PbCrEr (space group P-62m) by PBE => heat of formation 0.06 eV per atom
Zn4S3Se (space group P3m1) by PBE+D3(BJ) => heat of formation -0.86 eV per atom
Co2FeMn (space group P2/m), +2.4% equibiaxial strain in (010) by LDA => net magnetic moment μ 2.21 μB/atom
Ge2ZrTiO6 (space group I4mm) by SevenNet-l3i5 (machine-learned potential) => volume per atom 14.5 Å3/atom
Cu3Pt (space group Pm-3m) by revTPSS => volume per atom 12.3 Å3/atom
Al2Nb3ZrC2 (space group P3m1), pressure: 6 GPa by PBEsol => volume per atom 14.4 Å3/atom
Bi2ScNaAs2 (space group Pmm2) by PBEsol => volume per atom 25.1 Å3/atom
MoWSe4, 2D sheet, strained +1% along both in-plane axes by rSCAN => orientationally averaged effective hole mass (harmonic average) 0.497 mₑ, energy relative to the unstrained structure 2.615 meV atom⁻¹, mean in-plane 2D stress (positive = tensile) 1.444 N/m
Ta2AsP (space group Imm2), -0.5% biaxial strain in the (001) plane by PBE => maximum first-shell P–neighbour separation r_max 2.559 Å, strain along the (001) plane normal 0.492 %
TiZrSi4 (space group Amm2) by PBEsol => unit cell dimension a 3.608 Å, cell length b 3.594 Å, c 14.01 Å, crystallographic density Dx 4.596 g/cm3, nearest-neighbor distance averaged over all atoms 2.528 Å, smallest first-neighbour distance of silicon 2.401 Å
MoW2 (space group Cmme) by r²SCAN => DOS near EF (about ±0.2 eV) 0.464 states/eV per atom
W3Ti2 (space group C2/m) by MACE-MPA-0 (machine-learned potential) => heat of formation -0.04 eV per atom
Ti2Hf2CN3 (space group Cm), biaxially strained by +1.6% in the (001) plane, cell otherwise fixed by PBEsol => calculated electronic band gap 0.00 eV
Zn2SSe (space group R3m) by PBE+D3(BJ) => volume per atom 20.9 Å3/atom
AlScIn2O6 (space group P-6m2) by PBEsol (remark: doubtful) => orientationally averaged effective hole mass (harmonic average) 2.449 mₑ
Sr2ScNbO6 (space group I4/m) by PBEsol (remark: doubtful) => orientationally averaged effective hole mass (harmonic average) 2.226 mₑ
WAs2 (space group P6222) by LDA => DOS near EF (about ±0.2 eV) 0.507 states/eV per atom
In2RuLi (space group Fm-3m) by PBEsol+SOC => volume per atom 16.6 Å3/atom [expt.: volume 16.69 Å³/atom (diffraction)]
VNbO4 (space group P-421m), no spin by PBE => unit cell dimension a 4.748 Å, c 5.830 Å, crystallographic density Dx 5.253 g/cm3, nearest-neighbor distance averaged over all atoms 1.971 Å
Fe4Co3Mn (space group Im-3m) by PBEsol (remark: without LO-TO splitting) => highest Γ-point phonon frequency 327 cm^-1
Pt (space group Fm-3m) by LAK => volume per atom 16.1 Å3/atom [expt.: volume 15.08 Å³/atom (diffraction)]
Al2AsSb (space group Pmn21) by PBEsol => frequency of the lowest Γ-point optical mode (negative values denote imaginary frequencies) 57.42 cm^-1
RuNbN2 (space group P-6) by SevenNet-l3i5 (machine-learned potential) => heat of formation -0.34 eV per atom
ScGe2SbSe5 (space group P3m1) by rVV10 (remark: doubtful) => average electron effective mass 0.54 mₑ
AlGa2P3 (space group P3m1), biaxially strained by +2.4% in the (0001) plane, cell otherwise fixed by PBE0@PBE => calculated electronic band gap 2.78 eV
TiHf2S6, 2D sheet by HSEsol => calculated smallest direct gap 1.330 eV
CaSrO2 (space group P-6m2), uniaxial strain ∥ [1-100]: -1% by PBE+D3 (remark: doubtful) => average electron effective mass 0.72 mₑ
Zn2SnGeO6 (space group R3), +1.5% biaxial strain in the (0001) plane by PBEsol => orientationally averaged effective hole mass (harmonic average) 2.748 mₑ
InCu (space group P4/mmm), relaxed from Cmmm by r²SCAN (remark: doubtful) => ⟨vF⟩ 11.46 10⁵ m/s
CuSrOS (space group Pmmm) by revPBE (remark: doubtful) => DOS near EF (about ±0.2 eV) 0.354 states/eV per atom
K2SnTe3 (space group Cmce) by PBE => maximum first-shell Sn–neighbour separation r_max 2.869 Å
GeSi6C7 (space group R3m), pressure: 1.5 GPa by GFN1-xTB (tight binding) => volume per atom 12.3 Å3/atom